tetragonal GaPt2TiLa (I-4m2)
functional: HISS
bulk modulus B: 135 GPa

rhombohedral Sn2RbCsO3 (R-3m)
functional: HISS
average volume per atom: 25 A^3/atom

NaLiSeO4 (I-4)
functional: SCAN0
computed electronic band gap: 7.4 eV

In2AlAs2Sb (Cm)
functional: hybrid DFT (HSE06)
computed electronic band gap: 0.8 eV

tetragonal AlTi3N (P4/mbm)
functional: TM
near-Fermi-level density of states (DOS, window half-width ≈ 0.4 eV): 0.826 states/eV per atom

RbScMnCl6 (P312)
functional: r²SCAN+rVV10
largest atomic spin magnetic moment: 4.558 μ_B

orthorhombic strontium stannate (Cmcm)
functional: DFT (r2SCAN)
remark: without LO-TO splitting
highest-frequency Γ mode without LO–TO splitting: 679 1/cm

rhombohedral gallium(II) sulfide (R-3m), -0.5% axial strain in the [0001] direction
functional: r²SCAN+D3(BJ)
computed electronic band gap: 1.9 eV
measured: GaS (3-layer polytype, R-3m): band gap = 2.55 eV (film, room-temperature photoluminescence)